Q: What does PBEsol give for the neutral Ga vacancy in hexagonal GaTi3N2 in P63/mmc (simulation box of 48 atoms)?
A: The density of states within about 0.4 eV of the Fermi level is 0.549 states/eV per atom.

Q: What does PET-MAD-S 1.6 (machine-learned potential) give for rhombohedral WLiNa2O3F3 in R3 (remark: doubtful: the cell and its end members may not have kept one structure)?
A: The energy of mixing from Na3WO3F3 and Li3WO3F3 in the R3 structure is 7.600 meV/atom.

Task: estimate the PBEsol result for Br at the O position in 2H-barium nickel trioxide in P63/mmc (x_Br = 2.78%).
Answer: net spin moment of the cell 1 μB and largest spin moment on one atom 0.307 μB

Q: What does r2SCAN+SOC give for the tetragonal CuAuYSi2(100) surface in I-4m2 (10.1 Å thick film)?
A: The work function is 4.22 eV.

Q: What does HSE06 give for the orthorhombic Ni5Ge(100) surface in Cmmm (10.6 Å thick film) (remark: doubtful: it includes the strain energy of another functional's geometry)?
A: The surface energy is 1.82 J/m².

Task: estimate the LDA+U result for cubic MnZrSr2O6 in Fm-3m (remark: not the ground state).
Answer: magnetic moment 0.30 μB per atom

Q: What does PBEsol give for orthorhombic Pb4Ag3ZnBa4 in Imm2?
A: The calculated band gap is 0.00 eV.

Task: estimate the r2SCAN+rVV10 result for a neutral Ti antisite on the Mo site (site 2 of 2) in monoclinic Mo3TiTe8 in Cm (simulation box of 24 atoms).
Answer: mean outward shift of the defect site's first shell of neighbours 0.026 Å and largest shift of a host atom 0.086 Å

Task: estimate the r²SCAN result for a neutral Ge vacancy in Rb2ZnGe in Cmcm (32-atom cell, from the pure elements).
Answer: formation energy 2.23 eV

Task: estimate the BEEF-vdW result for Hg at the Zn position (9-fold site) in monoclinic Al7Zn4Y3 in C2/m (sublattice concentration 1/12) (remark: doubtful: it includes the strain energy of another functional's geometry).
Answer: substitution energy 0.74 eV

Q: What does LDA give for Br at the O position in rhombohedral lanthanum aluminum oxide (sublattice concentration 1/24) (remark: doubtful: it includes the strain energy of another functional's geometry)?
A: The substitution energy is 8.84 eV.

Q: What does MS-B86bl give for tetragonal MoZr2Si2 in P4/mbm?
A: The density of states within about 0.4 eV of the Fermi level is 0.386 states/eV per atom.

Q: What does LDA give for a neutral Mn self-interstitial in monoclinic MnCa5Se6 in C2/m (relative to the pure elements, supercell of 36 atoms) (remark: doubtful: it includes the strain energy of another functional's geometry)?
A: The formation energy is 2.24 eV.

Q: What does r2SCAN+rVV10 give for a neutral Nb-on-Co antisite in NbCo4Ag in F-43m (24-atom cell, from the pure elements)?
A: The formation energy is 0.92 eV.

Task: estimate the r²SCAN result for Cd5SeTe4 in I-4m2.
Answer: calculated widest gap near the Fermi level 1.056 eV and calculated gap between filled and empty levels 1.056 eV
When Cd5SeTe4 (alloy, F-43m) is measured, the band gap is 1.43 eV (photoluminescence).

Q: What does PBEsol+DMFT give for a 2D slab of NiSn2F6?
A: The largest lasting moment of a d shell in the paramagnet is 1.933 μB and the largest instantaneous moment of a d shell is 1.950 μB.

Q: What does optB86b-vdW give for the neutral Ge vacancy in α-cristobalite germanium oxide in P41212 (simulation box of 24 atoms) (remark: doubtful)?
A: The calculated widest gap near the Fermi level is 1.500 eV.
When undoped GeO2 (rutile, P42/mnm) is measured, the band gap is 4.68 eV.

Task: estimate the PBEsol result for Rh3Ru5 in P2/m.
Answer: volume 13.4 Å³ per atom

Task: estimate the PBEsol result for P at the N position in tetragonal IrLaSiN in P4/nmm (sublattice concentration 1/8).
Answer: substitution energy 1.23 eV

Task: estimate the optB88-vdW result for Zr at the Hf position in tetragonal Al5NiHf in P4/mmm (sublattice concentration 1/4) (remark: doubtful: it includes the strain energy of another functional's geometry).
Answer: substitution energy -0.41 eV

Q: What does r²SCAN give for trigonal CrMoW3N5 in P3m1?
A: The lattice constant a is 2.834 Å and the lattice constant c is 14.05 Å.

Q: What does WC give for the (100) surface of CaY2As2 in P4/mbm (11.6 Å film) (remark: doubtful: it includes the strain energy of another functional's geometry)?
A: The surface energy is 1.40 J/m².

Task: estimate the BEEF-vdW result for the triclinic Bi5InMg6(010) surface in P-1 (19.6 Å thick film).
Answer: density of states within about 0.2 eV of the Fermi level 0.321 states/eV per atom

Task: estimate the r2SCAN+SOC result for the tetragonal GaRh2Ta(110) surface in P4/mmm (8.1 Å thick film).
Answer: density of states within about 0.2 eV of the Fermi level 0.699 states/eV per atom

Task: estimate the SCAN+rVV10 result for the (11-20) surface of AgIn3 in P-6m2 (4.8 Å film).
Answer: work function 4.30 eV

Q: What does SG4 give for Sc4CSe2S in Cmmm?
A: The density of states within about 0.4 eV of the Fermi level is 0.345 states/eV per atom and the energy of mixing from Sc4CSe3 and Sc4CS3 in the Cmmm structure is 63.62 meV/atom.

Task: estimate the r2SCAN+rVV10 result for a neutral In vacancy in InGa2Al3P6 in P3m1 (48-atom cell).
Answer: largest spin moment on one atom 0.420 μB

Task: estimate the HSE06 result for the monoclinic Zn5Pd6Fe(100) surface in C2/m (19.6 Å thick film).
Answer: work function 4.58 eV

Task: estimate the r2SCAN+rVV10 result for F at the O position in rhombohedral CoPtO2 in R-3m (sublattice concentration 1/14).
Answer: substitution energy 1.21 eV

Task: estimate the SevenNet-0 (machine-learned potential) result for the neutral Si vacancy in tetragonal CoIrLaSi2 in I-4m2 (relative to the pure elements, supercell of 25 atoms).
Answer: formation energy 2.58 eV

Task: estimate the HSE06 result for Si at the Ge position in tetragonal Rh2NpGe2 in I4/mmm (x_Si = 25%).
Answer: density of states within about 0.4 eV of the Fermi level 0.328 states/eV per atom, spin polarisation near the Fermi level 5.26 %, net spin moment of the cell 8.62 μB and largest spin moment on one atom 3.854 μB

Q: What does r²SCAN give for monoclinic Be5MnTe6 in Cm?
A: The volume is 24.1 Å³ per atom.